Computed values

Compound	Space group	Case	Method	Remark	net magnetic moment μ [μB per atom]	observed
CsI<sub>3</sub>Mn	P6<sub>3</sub>/mmc, hexagonal	-2.4% biaxial strain parallel to (0001)	r2SCAN	-	0.00	-
FePtPdNi	P2/m	+4.5% uniaxial strain along [100]	r²SCAN+rVV10	-	1.20	-
CsFeS<sub>2</sub>	Immm, orthorhombic	+3% biaxial strain parallel to (001)	B3LYP	-	0.00	-
Ba2FeTaO6	P4/mmm	-4.5% uniaxial strain along [110]	r2SCAN	not the ground state	0.46	-
AlAu<sub>7</sub>Gd<sub>2</sub>P<sub>3</sub>	I-4m2, tetragonal	-	PBE+U	-	0.00	-
FeHO<sub>2</sub>	P-1, triclinic	P = 4 GPa	revTPSS	-	0.00	-
YMn2Ge2C	P4/mmm	on the lattice of LaMn2Ge2C	PBE	-	0.29	-
GaMn<sub>3</sub>	P2<sub>1</sub>/m, monoclinic	+1% biaxial strain parallel to (010)	r2SCAN	doubtful: the run may have ended in a false, metastable or unconverged electronic or spin state	0.00	unstrained GaMn3 (D022, I4/mmm): saturation moment per atom = 0.26 μB
spinel CdCr<sub>2</sub>S<sub>4</sub>	-	collinear AFM, moments changing sign from one (001) plane to the next	PBEsol+U	-	0.00	CdCr2S4 (Fd-3m): saturation moment per atom = 0.8286 μB (single crystal, 4.5 K, SQUID magnetometry at 1 T)
cubic LaCoO3	Pm-3m	at 10 GPa	LDA	doubtful: the result may owe much to the strain of another method's geometry	0.19	LaCoO3 (phase not stated): saturation moment per atom = 0.14 μB (epitaxial film under tensile strain)
BiVBr6	-	sheet, +3% uniaxial strain along a shortest lattice vector, other dimensions held	PBE	-	0.25	-
F<sub>2</sub>NiO<sub>3</sub>V	Cmcm, orthorhombic	-	r2SCAN	-	0.43	-
Rb2FeGe2O6	C2221	-	r2SCAN	-	0.36	-
Ba<sub>2</sub>F<sub>10</sub>FeHg<sub>2</sub>	C2/m, monoclinic	-	r2SCAN	-	0.28	-
VReS3Te	P3m1	on the lattice of WReS3Te	PBE+D3(BJ)	-	0.11	-
As<sub>2</sub>MnO<sub>6</sub>	P-31m, trigonal	-2.4% axial strain in the [11-20] direction	r²SCAN+rVV10	-	0.56	-
CrLi<sub>4</sub>O<sub>4</sub>Tl	Fmm2, orthorhombic	-	r2SCAN	-	0.30	-
Heusler Co<sub>2</sub>MnSi	-	strained +2.25% in shear between [110] and [001]	PBEsol	-	1.25	unstrained Co2MnSi (Heusler L2_1, Fm-3m): saturation moment per atom = 1.25 μB (low temperature magnetometry)
NiP<sub>3</sub>V<sub>2</sub>	C2/m, monoclinic	-	PBE	-	0.00	-
L12 Fe<sub>3</sub>Pt	Pm-3m, cubic	-	r2SCAN	-	2.32	saturation moment per atom = 2.15 μB
B<sub>2</sub>Co<sub>3</sub>Ni	Fmm2, orthorhombic	+1.5% [010] uniaxial strain, lateral dimensions fixed	PBE	-	0.47	-
CrMnO<sub>5</sub>Sr<sub>2</sub>	Ima2, orthorhombic	-	r2SCAN	-	0.78	-
F<sub>9</sub>LiNi<sub>2</sub>Sn	Cccm, orthorhombic	-	r2SCAN	-	0.00	-
CrMnP<sub>2</sub>S<sub>6</sub>	C2, monoclinic	+1% biaxial strain parallel to (001)	rev-vdW-DF2	-	0.70	-
CoCuIn<sub>2</sub>Li<sub>4</sub>	R3m, rhombohedral	+0.75% biaxial strain parallel to (11-20)	PBEsol	-	0.03	-
NbO<sub>8</sub>TiV<sub>2</sub>	Pm, monoclinic	-	PBE+U	-	0.24	-
MnPtTe<sub>2</sub>	Pmma, orthorhombic	-	HSE06	-	0.95	-
elpasolite Rb2KCrF6	-	-	LDA	-	0.30	-
Li<sub>5</sub>Ni<sub>5</sub>O<sub>12</sub>Sn<sub>2</sub>	C2, monoclinic	-	PBE+U	-	0.38	-
Mg<sub>3</sub>MnO<sub>4</sub>	Pm-3m, cubic	-	PBEsol	-	0.00	-
AgCr<sub>2</sub>CuS<sub>8</sub>Ti<sub>2</sub>	Imm2, orthorhombic	+3% axial strain in the [100] direction	r²SCAN+rVV10	-	0.43	-
S<sub>4</sub>Se<sub>2</sub>V<sub>3</sub>	P-3m1, trigonal	-	PBE+D3(BJ)	-	0.15	-